Simulation summary

orthorhombic PbInGaO4 in Imma | DFT-LDA (remark: doubtful: it includes the strain energy of another functional's geometry) | formation energy from the elements -1.8 eV/atom
trigonal Cr4VTe8 in P-3m1, Se-on-Te substitution (3-fold site), substitution level 1/16 | PET-OMat-S (machine-learned potential) | substitution energy E_sub -0.4 eV
monoclinic In2GaAlTe4 in C2, (100) face, 17.6 Å thick layer | HSE | electron affinity χ 3.9 eV
tetragonal Mg3HfAu4 in P4/mmm, Ag-on-Mg substitution (site 1 of 2), substitution level 1/12 | MACE-MPA-0 (machine-learned potential) | substitution energy E_sub 1.0 eV
cubic ZrNi4Cu in F-43m, neutral vacancy on the Cu sublattice, 24-atom host supercell, chemical potentials taken from the elemental phases | GGA-PBEsol | energy of formation 1.9 eV
cubic Cs2ThCl6 in Fm-3m, (111) face, 18.5 Å thick layer | GGA-PBEsol | electron affinity χ 2.2 eV
M'-YTaO4, Ir-on-Ta substitution, substitution level 1/4 | GGA-PBEsol | calculated maximum gap around the Fermi energy 1.653 eV | calculated energy separation between the highest filled and lowest empty states 0.000 eV [lab value: YTaO4 (P2/c): optical gap 5.1 eV (at an unstated temperature, from absorption and luminescence, on a powder)]
SbAs3Ag4Se8 in R-3m | GGA-PBEsol | density of states within about 0.4 eV of the Fermi energy 0.191 states/eV per atom | maximum phonon frequency at Γ (simulation cell) 187.3 cm⁻¹
triclinic Zr5N2 in P-1 | r²SCAN | density of states within about 0.4 eV of the Fermi energy 0.636 states/eV per atom
monoclinic K2NaLiPbO4 in Cm | vdW-DF-cx (remark: doubtful: it includes the strain energy of another functional's geometry) | formation energy from the elements -1.5 eV/atom
hexagonal LaInO3 in P63/mmc, (10-10) face, 13.2 Å thick layer | HSE | calculated VBM–CBM gap 3.5 eV
tetragonal MgZr2Pd9 in P4/mmm, neutral Zr antisite on the Pd site (site 3 of 4), simulation box of 24 atoms | r²SCAN | density of states within about 0.4 eV of the Fermi energy 0.421 states/eV per atom
monoclinic SiTeS in C2 | r2SCAN+D3(BJ) | ρ_calc 3.418 g/cc | mean nearest-neighbour distance 2.265 Å | mean interatomic distance between sulfur and its 2 nearest neighbouring atoms 2.147 Å | mean interatomic distance between tellurium and its 2 nearest neighbouring atoms 2.501 Å
InGa3, (100) slab, t_film ≈ 8 Å, surface ∥ parent {110}_tet, Zn replacing the outermost Ga | GGA-PBEsol | electron work function 4.3 eV
monoclinic HfWTi2O8 in C2/m, neutral Li at an interstitial site, simulation box of 36 atoms | HSE | density of states within about 0.4 eV of the Fermi energy 0.103 states/eV per atom | near-EF spin polarization 99.32 % | total magnetization of the cell 7 Bohr magnetons | largest atomic spin magnetic moment 0.805 Bohr magnetons
tetragonal ScZr2Zn3 in P4/mmm, neutral vacancy on the Zr sublattice, 24-atom host supercell, chemical potentials taken from the elemental phases | mBEEF (remark: doubtful: it includes the strain energy of another functional's geometry) | energy of formation 2.2 eV
Cs2NaTiCl6, (110) slab, ~11 Å thick, outermost Cl replaced by Br | r²SCAN | electron affinity χ 4.4 eV
rhombohedral InAl6P4As3 in R3m, neutral In antisite on the Al site (site 3 of 6), 42-atom host supercell, chemical potentials taken from the elemental phases | r2SCAN+rVV10 | energy of formation 0.6 eV
tetragonal HfPt2 in I4/mmm, (101) face, 12.7 Å thick layer | r²SCAN | density of states within about 0.2 eV of the Fermi energy 0.423 states/eV per atom
cubic Ba3Pt4Sn4 in I-43m | r²SCAN | formation energy from the elements -0.8 eV/atom
TiSnS2Se2 in Cm, neutral S-on-Ti antisite, 36-atom cell | HSE (remark: doubtful: the average over energy may be far from the value at the Fermi level itself, and can even change the other way) | density of states within about 0.4 eV of the Fermi energy 0.053 states/eV per atom
rhombohedral Pt2AuSn4 in R-3m | PET-OMat-S (machine-learned potential) | C44 21.28 GPa | Voigt-Reuss-Hill Poisson ratio ν_VRH 0.379 | polycrystalline longitudinal sound velocity 3.332 km s⁻¹ | polycrystalline transverse sound velocity 1.470 km s⁻¹ | θD^el 174.1 K
orthorhombic Rb2Ag2HfS4 in C222 | OFR2 | calculated maximum gap around the Fermi energy 1.874 eV | calculated energy separation between the highest filled and lowest empty states 1.874 eV
Zr2PbC MAX phase, neutral vacancy on the Pb sublattice, 32-atom host supercell, chemical potentials taken from the elemental phases | HSE (remark: doubtful: it includes the strain energy of another functional's geometry) | energy of formation 2.1 eV
hexagonal BaPdAs in P-6m2, (11-20) face, 10.8 Å thick layer | HISS (remark: doubtful: it includes the strain energy of another functional's geometry) | specific surface energy 0.9 J/m2
AlB2-type MoB2, neutral vacancy on the Mo sublattice, in the molybdenum-rich limit, using a cell of 24 atoms | r²SCAN | energy of formation -0.1 eV
tetragonal ZrTiCoPd in P4mm, (110) face, 6.3 Å thick layer | r²SCAN | mean nearest-neighbour distance 2.537 Å | separation of the film's two opposite outermost atomic planes 4.448 Å | shortest interatomic contact 2.350 Å
monoclinic SrY3Au4Al4 in Pm | r²SCAN | ρ_calc 8.064 g/cc | mean nearest-neighbour distance 2.778 Å | lattice parameter a 7.337 Å | length of lattice vector b 4.498 Å | length of lattice vector c 7.801 Å | conventional unit cell angle β 90.07 degrees
cubic Li4Mg4Bi3As in P-43m | PBEsol+D3 | volume per atom 23 Å3/atom
rhombohedral FeCuSb2O6 in R3 | r²SCAN (remark: doubtful: a reported test of magnetic order or of stability may not show what is said of it) | magnetic moment 0.5 μB per atom
trigonal SrYPt2P2 in P-3m1, (11-20) face, 4.1 Å thick layer | r2SCAN+SOC | density of states within about 0.2 eV of the Fermi energy 0.353 states/eV per atom
orthorhombic BaHfS3 in Cmmm, Bi-on-Hf substitution, substitution level 1/6 | GGA-PBEsol (remark: doubtful: the moment doesn't fit the electron count, so bands are partly filled on this k-mesh) | total magnetization of the cell 0.854 Bohr magnetons | largest atomic spin magnetic moment 0.119 Bohr magnetons